Calculated properties

Calculations on monoclinic C₄H₇BrINS₂ [Cc, No. 9] (-4.5% uniaxial strain along [100]) with r2SCAN+D3(BJ) yield a volume of 13.8 Å³/atom. When unstrained C4H7BrINS2 (Cc) is measured, the volume is 14.56 Å³/atom (293 K, diffraction).